Q: What does DFT (r2SCAN) give for orthorhombic SnScZr5Mg [Amm2]?
A: The theoretical bandgap is 0.00 eV.

Task: estimate the hybrid DFT (HSE06) result for monoclinic Co4W3VGe4 [Pm].
Answer: theoretical bandgap 0.00 eV

Task: estimate the hybrid DFT (HSE06) result for the (100) surface plane of tetragonal HgNaCsTe2 [I-4m2] (slab thickness = 4.8 Å).
Answer: theoretical bandgap 1.82 eV

Task: estimate the HISS result for the (100) surface plane of monoclinic ZnNi8Co2 [C2/m] (slab thickness = 6.1 Å).
Answer: theoretical bandgap 0.00 eV

Task: estimate the hybrid DFT (HSE06) result for the (11-20) surface of CaLa2P [R-3m] (8.0 Å film).
Answer: theoretical bandgap 0.00 eV

Task: estimate the DFT (LDA) result for the (110) surface of YHf4Ru5 [P4/mmm] (9.1 Å film).
Answer: theoretical bandgap 0.00 eV

Task: estimate the hybrid DFT (HSE06) result for the (100) surface plane of tetragonal In5Ni2Zr [I4/mmm] (slab thickness = 4.3 Å).
Answer: theoretical bandgap 0.00 eV

Q: What does hybrid DFT (HSE06) give for the (010) surface plane of orthorhombic CaBaSi [Pnma] (slab thickness = 5.0 Å)?
A: The theoretical bandgap is 0.20 eV.

Task: estimate the DFT (PBEsol) result for SnGeSi5C3 [Cm].
Answer: theoretical bandgap 0.00 eV

Task: estimate the sX-LDA result for Sr2SiF8 [C2/m].
Answer: theoretical bandgap 8.87 eV

Q: What does hybrid DFT (HSE06) give for the (10-11) surface of W4Ni9 [R-3m] (7.9 Å film)?
A: The theoretical bandgap is 0.00 eV.

Q: What does DFT (PBEsol) give for the (11-20) surface plane of hexagonal Sc2SbTe [P63/mmc] (slab thickness = 4.1 Å)?
A: The theoretical bandgap is 0.00 eV.

Q: What does hybrid DFT (HSE06) give for the (11-20) surface of TiVN [P3m1] (7.2 Å film)?
A: The theoretical bandgap is 0.00 eV.

Q: What does r2SCAN+rVV10 give for rhombohedral CuP2BiSe6 [R-3]?
A: The theoretical bandgap is 1.56 eV.
Experiment gives CuP2BiSe6 (P-31c) a band gap of 1.2 eV (powder, 295 K, diffuse reflectance).

Q: What does DFT (r2SCAN) give for the (001) surface plane of cryolite-type ScNa3F6 (slab thickness = 8.1 Å)?
A: The theoretical bandgap is 7.28 eV.

Q: What does r2SCAN+rVV10 give for the (001) surface plane of tetragonal AlZr4 [I4/m] (slab thickness = 6.4 Å)?
A: The theoretical bandgap is 0.00 eV.